DFT results

CoLi₄ (No. 87) by BEEF-vdW => volume per atom 15 Å³/atom
AgZn2AlSe4 (I-42m) by PET-MAD-S 1.6 (machine-learned potential) => volume per atom 24 Å³/atom
CdLa₃O (No. 221), +2% strain applied along the [110] axis by r²SCAN+D3(BJ) => volume per atom 26 Å³/atom
CaCuLaPd (No. 216) by PBEsol => volume per atom 22 Å³/atom
Co₂CsP₂ (No. 139), +0.8% strain applied along the [001] axis by PBEsol => volume per atom 19 Å³/atom
AlMnNiRu (No. 216) by PET-OMat-S (machine-learned potential) => volume per atom 13 Å³/atom
Al7As2Sb5 (R3m), -2% uniaxial strain along [11-20] by PET-OMAD-S (machine-learned potential) => volume per atom 27 Å³/atom
rock-salt SrO (Fm-3m) by PBEsol => volume per atom 17 Å³/atom; vs experimental value: volume 14.99 Å³/atom (diffraction)
BeMgS₄Zn₂ (No. 111) by r2SCAN => volume per atom 19 Å³/atom
CSbZr₂ (No. 194) by r2SCAN => volume per atom 18 Å³/atom
CuNbNi₆ (No. 65), ε_biax = -1% in the (001) plane by PBEsol => volume per atom 11 Å³/atom
Mg2Cd3S3Te2 (R3m), -1.6% uniaxial strain along [11-20] by r2SCAN => volume per atom 28 Å³/atom
HP-Bi₂O₃ (No. 159), ε_biax = -1.6% in the (10-10) plane by r2SCAN => volume per atom 16 Å³/atom; vs experimental value: unstrained Bi2O3 (P-421c): volume 16.91 Å³/atom (diffraction)
Fe10SiGe (C2/m) by N12 => volume per atom 11 Å³/atom
GaAl3N3As (P3m1) by HSE12s => volume per atom 13 Å³/atom
Br₂CY₂ (No. 166) by r²SCAN+rVV10 => volume per atom 24 Å³/atom
Li4H2O2BrCl (Pm) by r2SCAN => volume per atom 12 Å³/atom
BaMnO₆SrW (No. 216) by HSE06 => volume per atom 13 Å³/atom
CuSnBi (P63mc) by PBEsol => volume per atom 24 Å³/atom
Al3As2Sb (P3m1), +2% biaxial strain in the (0001) plane by PBEsol+D3 => volume per atom 26 Å³/atom
tetragonal OSZr (No. 129) by r2SCAN => volume per atom 14 Å³/atom; vs experimental value: OSZr (P213): volume 15.40 Å³/atom (diffraction)
AuLi₅O₂Te (No. 123) by r2SCAN => volume per atom 15 Å³/atom
NiSnF6 (R-3), -3% uniaxial strain along [0001] by r²SCAN-L => volume per atom 13 Å³/atom; vs experimental value: unstrained NiSnF6 (R-3): volume 13.18 Å³/atom (diffraction)
stannite-type Cu₂S₄SnZn by r2SCAN => volume per atom 20 Å³/atom; vs experimental value: Cu2S4SnZn (I-4): volume 20.02 Å³/atom (293 K, diffraction)
D019 WIr3 (P63/mmc) by PBEsol => volume per atom 14 Å³/atom; vs experimental value: volume 14.35 Å³/atom (diffraction)
Ga₃In₂SiY₆ (No. 107) by HSE06 => volume per atom 24 Å³/atom
OZn, ε_biax = -1.2% in the (10-10) plane by PBEsol => volume per atom 12 Å³/atom; vs experimental value: unstrained OZn (P63mc): volume 11.90 Å³/atom (298 K, diffraction)
HMg₂N (No. 166) by LDA => volume per atom 11 Å³/atom
Ag₃AuSe₂ (No. 167) by PBEsol => volume per atom 21 Å³/atom; vs experimental value: Ag3AuSe2 (I4132): volume 20.62 Å³/atom (diffraction)
BaO₃Sb (No. 148), ε_biax = -2.25% in the (11-20) plane by SevenNet-0 (machine-learned potential) => volume per atom 15 Å³/atom
CaSnSeTe (Pmm2) by OFR2 => volume per atom 29 Å³/atom
SiTa₂ (No. 140), ε_biax = +3% in the (001) plane by PBEsol => volume per atom 16 Å³/atom